DFT results

At the revPBE level, niccolite (NiAs) (relaxed from P63/mmc) shows a volume of 15.0 Å³ per atom. In experiments on it, the volume is 14.07 Å³/atom (diffraction). At the GFN1-xTB (tight binding) level, B6N5P (P-62m, hexagonal) (3 GPa) shows a volume of 9.0 Å³ per atom. According to PET-OMat-S (machine-learned potential), ilmenite-type MnSnO3 has a volume of 12.6 Å³ per atom. When it is measured, the volume is 12.02 Å³/atom (diffraction). According to PBE, Ta (Im-3m, cubic) has a volume of 18.3 Å³ per atom. Experimentally, it has a volume of 18.01 Å³/atom (diffraction). According to PBE, Mg5HgS3Te3 (P3m1) has a volume of 29.0 Å³ per atom. At the PBEsol level, SiO2 (Fddd) (-0.5% uniaxial strain along [100]) shows a volume of 13.8 Å³ per atom. Experimentally, unstrained SiO2 (P3121) has a volume of 12.56 Å³/atom (diffraction). At the r²SCAN level, Al4PSb3 (P-4m2) shows a volume of 27.0 Å³ per atom. According to SevenNet-0 (machine-learned potential), Ti4Co7Ge6 (Im-3m) has a volume of 13.2 Å³ per atom. At the PBEsol level, InYN2 (P4/mmm, tetragonal) shows a volume of 13.5 Å³ per atom. According to PBEsol, Ge4C (Imma) has a volume of 18.4 Å³ per atom. According to SCAN, VTaTiSi6 (P2, monoclinic) (-2% biaxial strain parallel to (001)) has a volume of 13.2 Å³ per atom. According to MACE-MPA-0+D3(BJ) (machine-learned potential), MnSe (Cmc21) (-2% uniaxial strain along [010]) has a volume of 25.2 Å³ per atom. As measured, unstrained MnSe (P63mc) has a volume of 24.70 Å³/atom (diffraction). According to PBEsol, Cu2MnSiTe4 (I-42m) (at 4 GPa) has a volume of 24.7 Å³ per atom. At the PET-OMAD-S (machine-learned potential) level, Nb2AsP (Imm2, orthorhombic) (uniaxial [010] strain of +1.5%) shows a volume of 16.4 Å³ per atom. According to PBE, InAlAsP (Pmm2) (-2% uniaxial strain along [100]) has a volume of 24.6 Å³ per atom. According to PBE, Zr3LaSi4 (Pm, monoclinic) has a volume of 19.7 Å³ per atom. According to PBEsol, MoTaCSi (R3m, rhombohedral) (+1.6% biaxial strain parallel to (0001)) has a volume of 13.5 Å³ per atom. At the SevenNet-l3i5 (machine-learned potential) level, ZnNaAs (P4/nmm, tetragonal) (+0.75% biaxial strain parallel to (001)) shows a volume of 21.1 Å³ per atom. According to PBEsol, GaPN2O (Cm, monoclinic) (-1.5% biaxial strain parallel to (001)) has a volume of 11.5 Å³ per atom. According to vdW-DF-cx, Al2SeS (R3m, rhombohedral) has a volume of 23.2 Å³ per atom. According to r2SCAN+rVV10, GeSi3C3Sn (P3m1, trigonal) (4.5 GPa) has a volume of 13.4 Å³ per atom. At the PBE level, AuIn2Sb2 (P-3m1) (at 2 GPa) (remark: doubtful: the cells may differ in a second way, such as a distortion that only some of them made, so their differences needn't come from the stated change) shows a volume of 24.7 Å³ per atom. At the PET-OMAD-S (machine-learned potential) level, Cd2Zn2S3Se (P3m1) (-1.5% biaxial strain in the (0001) plane) shows a volume of 22.2 Å³ per atom. At the r²SCAN level, Ga3Sc4N7 (C2/m, monoclinic) shows a volume of 10.6 Å³ per atom.